First-principles data

Ag3RbSe2 (P-3m1, #164)
functional: DFT-PBEsol
mean atomic volume: 29.8 Å³/atom
observed: Ag3RbSe2 (C2/m): volume 24.75 Å³/atom (diffraction)

TiCuAgF8 (P3m1)
functional: BLYP
mean atomic volume: 14.0 Å³/atom